Simulation summary

We ran DFT-PBEsol on SrCuO2 (Cmcm) (uniaxial strain ε = -1% along [010]) and found that its total magnetic moment per atom is 0.02 μ_B/atom.
When C3H5N9 (P-1) is calculated with PET-OMat-S+D3(BJ) (machine-learned potential), the cell volume per atom is 9.9 Å³ per atom. Measurements on it find a volume of 9.92 Å³/atom (150 K, diffraction).
When NiTi (P31m) (at a pressure of 8 GPa) is calculated with EAM (force field) (remark: doubtful), the cell volume per atom is 13.4 Å³ per atom. Experiment gives NiTi (P21/m) at ambient pressure a volume of 13.73 Å³/atom (diffraction).
We ran r²SCAN+rVV10 on LaYScAlO6 (R3) (uniaxial strain ε = -0.5% along [11-20]) (remark: doubtful) and found that its directionally averaged hole effective mass (harmonic mean) is 1.822 m0.
When vanadium monocarbide (VC) (P-6m2) is calculated with DFT-HSE06, the B_0 is 306 GPa.
We ran MACE-MPA-0 (machine-learned potential) on YRh2GaSi (P4/nmm) and found that its formation energy is -1.00 eV per atom.
When Hf4MoIr3 (I4/mmm) is calculated with PET-OMat-S (machine-learned potential) (remark: without LO-TO splitting), the highest optical phonon frequency at Γ is 211 cm-1.
When Cu4Sb4Se3STe4 (Pm) (-1% (001) biaxial strain) is calculated with rev-vdW-DF2, the electron effective mass is 0.10 m0.
When LaAgO3 (Pm-3m) is calculated with DFT-r2SCAN, the crystal density is 7.313 g/cc, the mean NN distance is 2.198 angstrom, the unit-cell edge length a is 4.060 angstrom and the mean distance between the silver site and the 6 closest atoms is 2.030 angstrom.
We ran DFT (LDA) on KScS2 (P63/mmc) and found that its B_0 is 58 GPa.
We ran MGGAC on Fe2Pt (C2/m) (at 9 GPa) and found that its total magnetic moment per atom is 2.04 μ_B/atom.
When RhGa (P213) (under biaxial strain of +2% in the (001) plane, other dimensions fixed) is calculated with rSCAN, the calculated energy band gap is 0.00 eV.
When Ag2F3 (R-3c) (initial structure: R-3c) is calculated with PET-MAD-S 1.6 (machine-learned potential), the formation energy is -1.24 eV per atom.
We ran DFT-r2SCAN on Mg3CdZn3O7 (R3m) (-1.2% (0001) biaxial strain) and found that its cell volume per atom is 12.2 Å³ per atom.
We ran r²SCAN+SOC on V4W (I4/m) and found that its mean density of states in a window of roughly ±0.2 eV centred on E_F is 1.343 states/eV per atom.
We ran DFT-r2SCAN on NaGe6 (Cmcm) and found that its formation energy is 0.02 eV per atom.
We ran DFT-HSE06 on VMo5N3 (P3m1) and found that its cell volume per atom is 11.5 Å³ per atom.
When tin tetrafluoride (SnF4) (C2/c) is calculated with HSE06+D3(BJ), the electron effective mass is 0.45 m0.
When Anh-B (Mg14Si5O24) (-1% (001) biaxial strain) is calculated with PET-MAD-S 1.6+D3(BJ) (machine-learned potential), the total energy per atom referenced to zero strain is 2.168 meV/atom and the mean in-plane stress (negative in compression) is -3.667 GPa.
When LaPt2Zn2 (P4/mmm) is calculated with MACE-MPA-0 (machine-learned potential), the cell volume per atom is 19.9 Å³ per atom.
We ran DFT-r2SCAN on Fe3PtNi4 (Pmmm) (uniaxial strain ε = +1% along [100]) and found that its total magnetic moment per atom is 1.50 μ_B/atom.
We ran DFT-PBEsol on FeCo4Ga3 (P4/mmm) and found that its cell volume per atom is 11.4 Å³ per atom.
When Ba2GaNbO6 (P4/mmm) (uniaxial strain ε = -0.8% along [100]) is calculated with DD-RSH-CAM, the calculated energy band gap is 3.09 eV.
When Ga5Al2As3Sb4 (R3m) is calculated with SevenNet-0 (machine-learned potential), the Hill-averaged shear modulus G_H is 19.32 GPa, the Young's modulus (Voigt–Reuss–Hill average) is 50.96 GPa, the single-crystal elastic constant C11 is 74.49 GPa, the single-crystal elastic constant C12 is 34.23 GPa, the single-crystal elastic constant C13 is 31.34 GPa and the single-crystal elastic constant C33 is 79.38 GPa.